## SnRh2La2(110) slab (P4/mbm)
r2SCAN results
surface energy per unit area: 1.0 J m⁻²

## NaMo3Se3 (P63/m)
r2SCAN+rVV10 results
E_form: -0.7 eV per atom

## InGa7Sb8 (F-43m)
r2SCAN+rVV10 results
magnetic moment: 0.0 μ_B/atom

## AlGaAg2Se4 (I-4)
a fit to the RPA's screening (on r2SCAN's bands) results
screening wavenumber: 1.21 Å⁻¹

## ZnAl2O4 spinel (Fd-3m)
HSE06 results
a-axis lattice thermal conductivity at 300 K (BTE, HSE06): 29.47 W/m-K
bb component of the lattice thermal conductivity tensor at 300 K (BTE with HSE06 force constants): 29.47 W/m-K
lattice thermal cond. κ_latt ∥ c (T = 300 K, HSE06, Boltzmann eq.): 29.47 W/m-K
phonon mean free path at 50% cumulative lattice thermal conductivity at 300 K (BTE, HSE06): 114.7 nm
Tr(κL)/3 of the isotope-pure crystal at 300 K from the phonon Boltzmann equation with HSE06: 30.34 W/m-K
four-phonon scattering fraction for heat-carrying phonons at 300 K (BTE, HSE06): 2.6 %
experiment: thermal conductivity = 27.3 W/(m K) (ceramic, 97.0% dense, xenon flash)

## Mn8Rh (I4/mmm), (110) surface
r2SCAN results
surface energy per unit area: 1.6 J m⁻²

## beta-MoAg2O4
HSE06 results
computed min. direct gap: 3.59 eV
computed band-gap energy (incl. SOC): 3.51 eV
experiment: optical gap = 3.38 eV (the highest of five samples, the lowest being 3.30 eV, at an unstated temperature, by diffuse reflectance, on a powder)

## Ba3Zn2P4 (C2/m), temperature: 300
HSE06 results
lattice thermal cond. κ_latt ∥ c (T = 300 K, HSE06, Boltzmann eq.): 1.60 W/m-K

## Al4CdO7 (C2/c)
r2SCAN results
electronic part of the relative permittivity at the r²SCAN level: 2.86

## V2Ho2C3 (C2/m)
r2SCAN results
shear modulus: 101 GPa
tensile modulus: 247 GPa

## Zn3LiNaO4 (Cm)
Boltzmann equation in r2SCAN results
wave-like tunneling fraction of the lattice thermal conductivity at 300 K from the Boltzmann transport equation with r2SCAN: 10.87 %
highest-to-lowest directional ratio of lattice thermal conductivity κl at 300 K obtained by solving the BTE with r2SCAN force constants: 1.46
r2SCAN phonon thermal conductivity κph in the direction of poorest heat conduction at 300 K: 2.64 W/m-K
⟨Γ/ω⟩ (phonon BTE, r2SCAN, 300 K): 3.98 %
r2SCAN BTE lattice thermal conductivity at 300 K, averaged over x, y and z: 3.22 W/m-K

## Th2Tl (I4/mcm), (211) surface
r2SCAN results
surface energy per unit area: 1.1 J m⁻²

## Cu2Ni5V(114) slab (I4/mmm), non-spin-polarized
r2SCAN results
work function Φ: 5.0 eV

## CaRh2O4 (Pnma)
r2SCAN+rVV10 results
conduction-band density of states effective mass: 1.09 m0
density of states effective mass of holes mdh: 8.97 m0
smallest splitting between the lowest and next conduction bands near the conduction band minimum: 0.40 eV
electron effective mass in the lightest direction: 1.05 m0
m*e along the heaviest axis: 1.28 m0
energy of the lowest opposite-spin conduction state above the conduction band minimum: 0.00 eV

## InY3O6 (Ia-3)
r2SCAN results
high-frequency relative permittivity: 3.87
frequency of the lowest-lying optic mode at the zone centre: 105 cm-1
maximum phonon frequency ω_max at Γ (with NAC): 612 cm-1
wavenumber of the lowest infrared-active vibration: 302 cm-1
zero-frequency birefringence: 0

## MgLi3Ge (Cmcm)
r2SCAN+rVV10 results
ωp (E ∥ a): 3.82 eV
b-axis plasma frequency: 3.27 eV
ωp,c: 3.94 eV
ωp (maximum over directions): 3.94 eV

## TiZrPb2O6 (P4mm)
r2SCANh results
computed electronic band gap: 3.5 eV

## Ga4CdAs4S (Cm)
r2SCANh results
total (electronic + ionic) dielectric constant: 12

## BeZn3Se4 (I-42m), temperature: 300
r2SCAN results
κL,c(300 K) from DFT (r2SCAN) + phonon BTE: 14.59 W/m-K

## paraelectric Nb2Bi2SrO9
r2SCAN results
E_form: -2.5 eV per atom

## Au5Pd2Ba5 (C2/m)
r2SCAN results
magnetic moment: 0.0 μ_B/atom

## Ti3ON (R3c)
r2SCAN results
mass per unit volume: 5.19 g/cm3
E_hull (compound itself excluded from the hull): 51 meV/atom
cohesive energy Ec: 6.28 eV per atom
density of states at the Fermi level: 0.58 per eV per atom

## Ca2AsBr (R-3m), temperature: 900, bands: hse06, carriers: holes, doping: 19
AMSET without the carriers' screening of phonons (r2SCAN's bands fitted to HSE06's, without spin-orbit coupling) results
thermoelectric power from AMSET for 10¹⁹ holes/cm³ at 900 K: 592 uV/K
maximum p-type power factor at 900 K from AMSET: 6.3 μW/(cm K²)
(S²σ)_max for hole doping along the highest-PF axis (AMSET, T = 900 K): 9.6 μW/(cm K²)
AMSET p-type PF_best/PF_worst at 900 K and the optimal doping for the best axis: 71.4
p-type zT_max at 900 K for an assumed κ_lat: 0.45

## InSb2Te4 (R-3m)
r2SCAN+rVV10 results
atomic volume: 32 Å3/atom